First-principles data

In experiments on unstrained HgS (red HgS, P3121), the band gap is 2.1 eV. When cinnabar (mercury sulfide) (uniaxial [0001] strain of +1.5%) is calculated with DD-r2SCANH, the theoretical band gap is 2.35 eV.
When ScSb3STe5 (Pm, no. 6) is calculated with MACE-MPA-0+D3(BJ) (machine-learned potential), the formation energy is -0.46 eV per atom.
When ordered In0.5Ga0.5S (R3m, no. 160) ((0001)-plane biaxial strain: -3%, cell clamped out of plane) is calculated with PBE0, the theoretical smallest direct gap is 3.244 eV.
We ran DFT-HSE06 on Zr2AgAuZn2 (P-6m2, no. 187) (under 7.5 GPa) and found that its density of states within about 0.2 eV of the Fermi level is 0.498 states/eV per atom.
In experiments on Fe3Ge (Pm-3m), the ordered moment is 2.2 μB (for Fe, by magnetisation measurements). When Fe3Ge (Pm-3n, no. 223) is calculated with DFT-r2SCAN, the spin polarisation near the Fermi level is -37.18 % and the largest spin moment on one atom is 2.801 μB.
We ran MS-PBEl on Sn8PbGe (P4/m) and found that its volume is 26.4 Å³ per atom.
We ran DFT-r2SCAN on Co4GaAlSn2 (Pmmm, no. 47) and found that its density of states within about 0.2 eV of the Fermi level is 0.286 states/eV per atom, its spin polarisation near the Fermi level is 20.58 % and its largest spin moment on one atom is 0.890 μB.
We ran PBEsol+DMFT on CuO (cupric oxide) (P42/mmc, no. 131) (-2.4% strain along the [100] axis, no transverse cell relaxation) and found that its theoretical band gap is 2.36 eV.